First-principles data

compound  symmetry  system  theory  remark  result  experiment
Sr2HfSnO6  P4/m  -  DFT-PBEsol  without LO-TO splitting  top optical phonon 771 cm-1  -
A-type praseodymium(III) oxide  -  +2% biaxial strain in the (10-10) plane  LDA (VWN)  -  net moment 0.80 μB/atom  -
tetragonal ordered In0.25Sc0.5Al0.25N  P-4m2, No. 115  -2.25% uniaxial strain along [100]  DFT-PBE  -  volume 13.8 Å³/atom  -
trigonal CrFeAs2  P-3m1, No. 164  +0.5% biaxial strain in the (0001) plane  DFT-PBE  -  net moment 0.63 μB/atom  -
Al4PAs3  P3m1  -  DFT-PBE  without LO-TO splitting  top optical phonon 421 cm-1  -
tungsten disulfide  -  free-standing 2D crystal  GLLB-SC  -  mean electron mass 0.31 m_e  -
lead bromide  -  free-standing 2D crystal  DFT-PBE  -  mean in-plane Young's modulus of the sheet 14.33 N/m  -
hexagonal Ge5Si  P-62m, No. 189  -  GFN1-xTB (tight binding)  -  volume 23.9 Å³/atom  -
orthorhombic magnesium cobaltite  Pmmn, No. 59  -2.4% biaxial strain in the (100) plane  DFT-r2SCAN  -  energy relative to the unstrained cell 13.67 meV/atom; mean in-plane stress, positive in tension -9.939 GPa  -
TaS2  -  sheet  DFT-PBEsol  -  density of states within about 0.2 eV of the Fermi level 0.489 states/eV per atom; mean in-plane Young's modulus of the sheet 102.0 N/m  -
tetragonal ordered HgS0.5Se0.5  P-4m2, No. 115  -  r2SCAN+D3(BJ)  -  elastic constant C44 14.50 GPa; Poisson's ratio (Hill average) 0.404; longitudinal speed of sound in a polycrystal 3.057 km/s; transverse speed of sound in a polycrystal 1.228 km/s; elastic Debye temperature 137.3 K  -
zinc-blende gallium antimonide  -  -4.5% biaxial strain in the (111) plane, other dimensions held  DFT-PBE  -  energy relative to the unstrained cell 49.83 meV/atom; mean in-plane stress, positive in tension -6.451 GPa  -
cubic perovskite lead metastannate  -  -  DFT-r2SCAN  -  volume 13.5 Å³/atom  PbSnO3 (Fd-3m): volume = 15.39 Å³/atom (diffraction)
ScIn3N4  Pm-3m  +1.2% uniaxial strain along [111]  PBE0  doubtful: the step to a band edge, which was taken from another method's bands, may not hold here  theoretical band gap 1.61 eV  -
trigonal TiSSe  P-3m1, No. 164  -  PBE+D3(BJ)  -  density of states at the Fermi level 0.289 states/eV per atom  -
InGa3Sb4  R3m  -  vdW-DF-C09  -  volume 30.7 Å³/atom  -
cubic SrZrPt4  F-43m, No. 216  +1.5% biaxial strain in the (110) plane  AM05  -  density of states within about 0.2 eV of the Fermi level 0.499 states/eV per atom  -
triclinic TiSn2SiO8  P-1, No. 2  -  rigid-ion Morse (force field)  -  lowest optical phonon at the zone centre (negative if imaginary) 153.5 cm⁻¹  -
VZrTiS6  -  sheet  DFT-r2SCAN  -  net moment 0.11 μB/atom  -
monoclinic ordered In0.375Ga0.625Sb  Pm, No. 6  -  DFT-PBE  -  energy of formation -0.13 eV/atom  -
SiO2  Cc  -2.4% uniaxial strain along [010]  DFT-r2SCAN  -  longest distance from Si to its first shell of neighbours 1.617 Å; mean transverse strain -0.261 %  -
ilmenite-type sodium bismuthate  -  -  MACE-MPA-0 (machine-learned potential)  -  energy of formation -1.33 eV/atom  -
rhombohedral ordered NaTa0.5Nb0.5O3  R3, No. 146  +2% biaxial strain in the (0001) plane  DFT (LDA)  -  volume 12.7 Å³/atom  -
monoclinic ZrSn3S6Se2  Cm, No. 8  -  DFT-PBE  -  theoretical smallest direct gap 0.325 eV  -